Calculations on Na$_2$MnBr$_2$Cl$_2$ (Cmmm) with r²SCAN yield a largest atomic moment of 4.46 μB, a magnetisation of 0.00 T and a lead of parallel spins over the best other order of -1 meV per magnetic atom.
Calculations on CuBrCl$_5$ (P$\bar{1}$) with r2SCAN+rVV10 (remark: the magnetic order is undecided) yield a largest atomic moment of 0.56 μB, a magnetisation of 0.06 T and a lead of parallel spins over the best other order of 0.0 meV per magnetic atom.
Calculations on LiNi$_2$AlO$_4$ (Cmmm) with r2SCAN+U yield a largest atomic moment of 1.64 μB, a magnetisation of 0.00 T and a lead of parallel spins over the best other order of -125 meV per magnetic atom.
Calculations on CoRuP (P$\bar{6}$2m) with r²SCAN yield a largest atomic moment of 1.03 μB, a magnetisation of 0.52 T, a size of the spin polarisation at Fermi level of 26 % and a lead of parallel spins over the best other order of 25 meV per magnetic atom.
With r²SCAN, we obtain for K$_3$RuO$_4$ (P$\bar{1}$) a largest atomic moment of 1.34 μB, a magnetisation of 0.00 T and a lead of parallel spins over the best other order of -52 meV per magnetic atom.
With r²SCAN, we obtain for RbFeF3 (Pm-3m) a largest atomic moment of 3.41 μB, a magnetisation of 0.00 T and a lead of parallel spins over the best other order of -70 meV per magnetic atom. In experiments on RbFeF3 (Pm-3m), the ordered moment is 4.6 μB (for Fe). In experiments on RbFeF3 (phase not stated), the saturation moment per atom is 0.103 μB (1.46 K, weak spontaneous moment).
Calculations on UO$_2$ (Fm$\bar{3}$m) with r2SCAN+U yield a largest atomic moment of 1.70 μB, a magnetisation of 0.00 T and a lead of parallel spins over the best other order of -8 meV per magnetic atom. When UO2 (Fm-3m) is measured, the ordered moment is 1.82 μB (for U, neutron diffraction).
With r2SCAN+U+rVV10, we obtain for NiMnCl$_6$ (R$\bar{3}$) a largest atomic moment of 3.34 μB, a magnetisation of 0.36 T and a lead of parallel spins over the best other order of 9 meV per magnetic atom.
With r2SCAN+rVV10, we obtain for K$_2$NiI$_2$Br$_2$ (I4/mmm) a largest atomic moment of 1.43 μB, a magnetisation of 0.00 T and a lead of parallel spins over the best other order of -192 meV per magnetic atom.
Calculations on Re3Al2 (I4/mmm) with r²SCAN yield a largest atomic moment of 0.51 μB, a magnetisation of 0.13 T, a size of the spin polarisation at Fermi level of 25 % and a lead of parallel spins over the best other order of 0.8 meV per magnetic atom.
Calculations on Tl$_3$Bi$_2$Mn$_2$Cl$_{13}$ (P1) with r²SCAN yield a largest atomic moment of 4.40 μB, a magnetisation of 0.00 T and a lead of parallel spins over the best other order of -1 meV per magnetic atom.
Calculations on Li$_5$Co$_3$O$_8$ (C2/m) with r2SCAN+U yield a largest atomic moment of 0.85 μB, a magnetisation of 0.00 T and a lead of parallel spins over the best other order of -2 meV per magnetic atom.
With r²SCAN, we obtain for K$_3$NiSiO$_5$ (P$\bar{1}$) a largest atomic moment of 0.68 μB.
Calculations on CoPt$_2$Be (P4/mmm) with GGA-PBE yield a largest atomic moment of 2.05 μB, a magnetisation of 0.56 T, a size of the spin polarisation at Fermi level of 42 % and a lead of parallel spins over the best other order of 35 meV per magnetic atom.
Calculations on LiCoPO$_4$ (Cc) with r2SCAN+U yield a largest atomic moment of 2.53 μB, a magnetisation of 0.00 T and a lead of parallel spins over the best other order of -1.7 meV per magnetic atom. In experiments on LiCoPO4 (Pnma), the ordered moment is 3.54 μB (for Co, at a low temperature, by neutron diffraction, on a single crystal). In experiments on LiCoPO4 (olivine, orthorhombic, Pnma), the saturation moment per atom is 0.5143 μB (along b, pulsed-field magnetization).
With r2SCAN+U, we obtain for AgFePdF6 (Pmma) a largest atomic moment of 4.02 μB, a magnetisation of 0.00 T and a lead of parallel spins over the best other order of -161 meV per magnetic atom.
Calculations on KCuMnF$_6$ (P$\bar{4}$2$_1$m) with GGA-PBE yield a largest atomic moment of 3.03 μB, a magnetisation of 0.00 T, a size of the spin polarisation at Fermi level of 0.0 % and a lead of parallel spins over the best other order of -23 meV per magnetic atom.
Calculations on CuVS$_2$ (P6$_3$mc) with r²SCAN yield a largest atomic moment of 1.17 μB, a magnetisation of 0.00 T and a lead of parallel spins over the best other order of -71 meV per magnetic atom.
With r²SCAN, we obtain for Fe$_3$Rh$_7$ (Cmmm) a largest atomic moment of 3.34 μB, a magnetisation of 0.33 T, a size of the spin polarisation at Fermi level of 7 % and a lead of parallel spins over the best other order of -13.2 meV per magnetic atom.
Calculations on rhombohedral BiFeO$_3$ (R3c) with r²SCAN yield a largest atomic moment of 3.75 μB, a magnetisation of 0.00 T and a lead of parallel spins over the best other order of -280 meV per magnetic atom. As measured, it has an ordered moment of 3.8 μB (for Fe, approximate). As measured, BiFeO3 (rhombohedral, R3c) has a saturation magnetisation of 0.00616 T (film, weak ferromagnetism, from M-H loop).
With r2SCAN+U+rVV10, we obtain for MnBr (R$\bar{3}$m) a largest atomic moment of 4.48 μB, a magnetisation of 0.00 T and a lead of parallel spins over the best other order of -328 meV per magnetic atom.
With r²SCAN, we obtain for SrFeO$_2$Cl (Pnna) a largest atomic moment of 3.43 μB, a magnetisation of 0.00 T and a lead of parallel spins over the best other order of -446 meV per magnetic atom.
Calculations on RbMn2RuO6 (C2/m) with r²SCAN (remark: the magnetic order is undecided) yield a largest atomic moment of 2.97 μB, a magnetisation of 0.00 T and a lead of parallel spins over the best other order of -24 meV per magnetic atom.
With r2SCAN+rVV10, we obtain for CuFe$_2$Se$_4$ (Pban) a largest atomic moment of 3.05 μB, a magnetisation of 0.00 T, a size of the spin polarisation at Fermi level of 0.0 % and a lead of parallel spins over the best other order of -295 meV per magnetic atom.